Formula; Space group; Case; Theory; Result; experiment
hematophanite-type Pb4Fe3O8Br; -; P = 3 GPa; HSE06; largest local spin magnetic moment μ_spin 4.280 μ_B; Pb4Fe3O8Br (P4/mmm) at ambient pressure: ordered moment 4.01 μB (for Fe, 10 K, neutron powder diffraction)
ordered Ta0.5Nb0.5N; P3m1; -; AM05; calculated electronic band gap 0.0 eV; -
ordered Ga0.875Al0.125As0.25Sb0.75; Pm; -; r²SCAN; formation energy from the elements -0.3 eV/atom; -
HfSnPtSe6; R3; P = 1 GPa; r²SCAN+D3(BJ); volume 24 A^3/atom; -